Simulation summary

Measurements on GaN (F-43m) find a C11 of 285 GPa (4.7 K, picosecond acoustics). Measurements on GaN (F-43m) find a Young's modulus of 293 GPa (film, Berkovich nanoindentation), a C12 of 149 GPa (film, 515 nm, 295 K, surface Brillouin scattering) and a C44 of 157.7 GPa (film, 515 nm, 295 K, surface Brillouin scattering). Measurements on GaN (P63mc) find a shear modulus of 118 GPa. Within optB88-vdW, cubic gallium nitride is found to have a shear modulus (Hill average) of 94.56 GPa, a Young's modulus (Hill average) of 237.1 GPa, an elastic constant C11 of 233.2 GPa, an elastic constant C12 of 123.9 GPa and an elastic constant C44 of 136.5 GPa. MnCoTe2S2 in Pm (+3.6% biaxial strain in the (001) plane, other dimensions held) was studied in PET-OMat-S (machine-learned potential), where its energy relative to the unstrained cell equals 27.94 meV/atom and its mean in-plane stress, positive in tension equals 5.217 GPa.